Calculated properties

compound; space group; system; theory; remark; result; observed
InGa7As8; F-43m; H_i; the study of a defect in DD-RSH-CAM (with r2SCAN's lattice and size correction); -; "defect's donor level by DD-RSH-CAM, below the conduction-band bottom 0.26 eV; defect's acceptor level by DD-RSH-CAM, above the valence-band top 0.94 eV; defect's deepest level by DD-RSH-CAM, from the nearer band edge 0.26 eV; formation energy of interstitial H⁺ at the valence-band top, from H2 gas, by DD-RSH-CAM 1.35 eV"; -
Al2CTe; I-42d; (101) facet, differently terminated; r2SCAN; may be polar; surface energy 1.18 J/m2; -
Th3RuTe2; C2/m; -; r2SCAN; -; "density 9.45 g/cm³; energy above competing phases -16 meV/atom; cohesive energy 5.89 eV/atom; states at Fermi level 0.68 per eV per atom"; -
2H-TaSe2; P63/mmc; -; r2SCAN+rVV10; -; volume 22.3 Å³/atom; volume = 21.58 Å³/atom (diffraction)
Y2Cu2Pb; P4/mbm; (201) surface; RPBE; -; "adsorption energy of H by RPBE -0.68 eV; adsorption energy of OH by RPBE -1.78 eV; adsorption energy of H less that of OH by RPBE 1.10 eV"; -
Y2W3Ge4; Pnma; -; r2SCAN; -; "shear modulus 94 GPa; Young's modulus 234 GPa"; -
Zn3BeS4; R3m; -; HSE06; -; "theoretical least direct gap 3.75 eV; density 3.73 g/cm³; energy above competing phases 45 meV/atom"; -
UPtGa; P-62m; -; r2SCAN; -; formation energy -0.85 eV/atom; -
LaCu2Al3; P6/mmm; -; r2SCAN; -; "spin polarisation of the current, negative for the minority spin 0.00 %; lowest plasma frequency of any direction 4.16 eV; highest plasma frequency of any direction 4.61 eV; resistivity times mean free path 17.4 10⁻¹⁶ Ω m²; resistivity times mean free path, along the best axis 16.0 10⁻¹⁶ Ω m²; resistivity times mean free path, along the worst axis 21.3 10⁻¹⁶ Ω m²"; -
MgZnSnO4; Imma; ion: Co2+, site: Zn; NEVPT2; -; "energy of Co²⁺'s ⁴T1(F) band 0.836 eV; energy of Co²⁺'s ⁴T1(P) band 2.47 eV"; -
Hf3ZrO8; P1; (11-1) surface; r2SCAN+rVV10; -; surface energy 1.67 J/m2; -
Ca(N3)2; Fddd; -; r2SCAN; -; net magnetic moment 0.00 μB/atom; -
HfTe5; Cmcm; (010) facet; r2SCAN+rVV10; -; surface energy 0.14 J/m2; -
Co7Ge8WTe8; P1; -; r2SCAN; -; bulk modulus 102 GPa; -
Sr3Al3Ge2SbO14; P321; -; HSE06 with spin-orbit coupling where it matters, over all directions; -; mean electron effective mass 0.44 m_e; -
GeSiS4; P21/c; (100) facet, slab: large; the study of adsorption in HSE06+D4 (starting from r2SCAN+rVV10's structures); -; adsorption energy of CO by HSE06+D4 -0.18 eV; -
Ba3PtZn2; Pnma; -; r2SCAN; -; bulk modulus 20 GPa; -
Ti3NbN2; Cmcm; neutral v_N; r2SCAN; -; change of the net moment by a vacancy 0.00 μB; -
YAgTe2; P-421m; v_Te; r2SCAN+rVV10, against HSE06's band edges; -; "defect's donor level, below the conduction-band bottom 0.97 eV; defect's deepest level, from the nearer band edge 0.47 eV"; -
TeSO5; P-1; -; r2SCAN; -; "shear modulus 23 GPa; Young's modulus 58 GPa"; -
Hf5CoSb2; I4/mcm; (100) surface, slab: large; the study of adsorption in BEEF-vdW (on RPBE's structures); -; spread of the adsorption energy of O over BEEF-vdW's ensemble 0.32 eV; -
Hf3Ni4Ge2Si2; Immm; -; r2SCAN; -; bulk modulus 180 GPa; -
ZrNbSe4; P2/m; -; rev-vdW-DF2; -; volume 23.1 Å³/atom; -
Ti6C3O2; C2/m; (131) facet; r2SCAN; -; surface energy 1.79 J/m2; -
MgScAlO4; R3m; (11-20) facet; r2SCAN+rVV10; -; "semilocal electron affinity 0.86 eV; semilocal ionisation energy 5.94 eV"; -
HfGa8C7; R-3m; -; r2SCAN; -; formation energy 0.26 eV/atom; -
VIn15Sb8P8; C2; -; r2SCAN+rVV10; -; formation energy -0.23 eV/atom; -
orthorhombic LaInO3; Pnma; -; r2SCAN+rVV10; -; "shear modulus 64 GPa; Young's modulus 170 GPa"; -
delafossite YCuO2; R-3m; -; RPA on RPBE's orbitals, for r2SCAN's lowest face; -; surface energy by the RPA 0.89 J/m²; -
Ca2Nb2O7; Fd-3m; -; the study of doping limits (r2SCAN, against HSE06's band edges); -; "n-type doping limit below the conduction-band bottom 0.44 eV; p-type doping limit above the valence-band top 0.85 eV"; -
Ba7Sr8Sn(O2)16; P1; -; r2SCAN0; -; formation energy -1.94 eV/atom; -
SrZn2Sb2; P-3m1; (10-13) surface; r2SCAN+rVV10; -; surface energy 0.61 J/m2; -